Simulation summary

## YScAl2O6 (C2/c)
HSE06 results
computed minimum direct energy gap: 6.77 eV

## Na<sub>3</sub>MgTaO<sub>5</sub> (P-1, no. 2)
HSE06 results
computed minimum direct energy gap: 6.10 eV
computed electronic band gap E<sub>g</sub> with SOC included: 5.97 eV

## RbCr<sub>3</sub>O<sub>8</sub> (P-3, no. 147)
HSE06 results
computed minimum direct energy gap: 3.19 eV

## CsK6NaGe4Si4 (Pbca)
HSE06 results
computed minimum direct energy gap: 2.24 eV
computed electronic band gap E<sub>g</sub> with SOC included: 2.23 eV

## CaAgCoF<sub>6</sub> (Pca2<sub>1</sub>, no. 29)
r²SCAN+U results
computed minimum direct energy gap: 0.67 eV

## CrWF<sub>7</sub> (C222<sub>1</sub>, no. 20)
r²SCAN+U+rVV10 results
computed minimum direct energy gap: 1.75 eV

## Sr<sub>4</sub>Ru<sub>2</sub>TeO<sub>12</sub> (C2/m, no. 12)
HSE06 results
computed minimum direct energy gap: 2.70 eV

## PbZn<sub>2</sub>O<sub>4</sub> (Imma, no. 74)
HSE06 results
computed minimum direct energy gap: 1.68 eV
computed electronic band gap E<sub>g</sub> with SOC included: 1.70 eV

## Mg<sub>4</sub>(BH<sub>4</sub>)(BO<sub>3</sub>)<sub>2</sub>F (P2<sub>1</sub>/c, no. 14)
HSE06 results
computed minimum direct energy gap: 5.67 eV

## ZnMn<sub>3</sub>Te<sub>4</sub> (P4/nmm, no. 129)
HSE06 results
computed minimum direct energy gap: 1.45 eV
computed electronic band gap E<sub>g</sub> with SOC included: 1.27 eV

## CaGeO4 (P1)
r²SCAN results
computed minimum direct energy gap: 1.05 eV

## LiInSnSe<sub>4</sub> (I2<sub>1</sub>2<sub>1</sub>2<sub>1</sub>, no. 24)
HSEsol results
computed minimum direct energy gap: 1.92 eV
computed electronic band gap E<sub>g</sub> with SOC included: 1.83 eV
theoretical density: 5.14 g/cm³
energy relative to competing phases: 61 meV per atom

## Li<sub>3</sub>AlF<sub>6</sub> (P-3c1, no. 165)
r²SCAN0 results
computed minimum direct energy gap: 12.18 eV
theoretical density: 2.91 g/cm³
energy relative to competing phases: -19 meV per atom

## Ru<sub>3</sub>O<sub>8</sub> (P2<sub>1</sub>/c, no. 14)
r²SCAN results
computed minimum direct energy gap: 0.15 eV
computed electronic band gap E<sub>g</sub> with SOC included: 0.10 eV

## VSCl (F-43m, no. 216)
HSE06 results
computed minimum direct energy gap: 1.90 eV

## GeSe (P2<sub>1</sub>/m, no. 11)
HSE06 results
computed minimum direct energy gap: 0.51 eV
computed electronic band gap E<sub>g</sub> with SOC included: 0.41 eV
experiment: GeSe (Pnma): smallest direct gap 1.15 eV (single crystal, room-temperature absorption); GeSe (orthorhombic, Pnma): band gap 1.14 eV (single crystal)

## K<sub>4</sub>CuSb<sub>3</sub> (P2<sub>1</sub>, no. 4)
HSE06 results
computed minimum direct energy gap: 1.25 eV
computed electronic band gap E<sub>g</sub> with SOC included: 1.17 eV

## K<sub>2</sub>NiN<sub>2</sub>H<sub>2</sub> (C2/m, no. 12)
HSE06 results
computed minimum direct energy gap: 2.89 eV

## BaSm<sub>2</sub>Mn<sub>2</sub>Sb<sub>4</sub> (I-42d, no. 122)
HSE06 results
remark: 4f levels left out
computed minimum direct energy gap: 0.52 eV

## LiCaP (P6<sub>3</sub>/mmc, no. 194)
LAK results
computed minimum direct energy gap: 2.22 eV

## Cs<sub>8</sub>CrO<sub>5</sub>(N<sub>3</sub>)<sub>3</sub>F (P1, no. 1)
HSE06 results
computed minimum direct energy gap: 2.02 eV
computed electronic band gap E<sub>g</sub> with SOC included: 2.01 eV

## Ba<sub>2</sub>AgScO<sub>4</sub> (P4/mmm, no. 123)
r²SCAN results
computed minimum direct energy gap: 2.46 eV

## Sr<sub>2</sub>Cu<sub>8</sub>Fe<sub>6</sub>O<sub>15</sub> (C2, no. 5)
r²SCAN+U results
computed minimum direct energy gap: 1.44 eV

## half-Heusler ZrNiGe (F-43m)
HSE06 results
computed minimum direct energy gap: 1.42 eV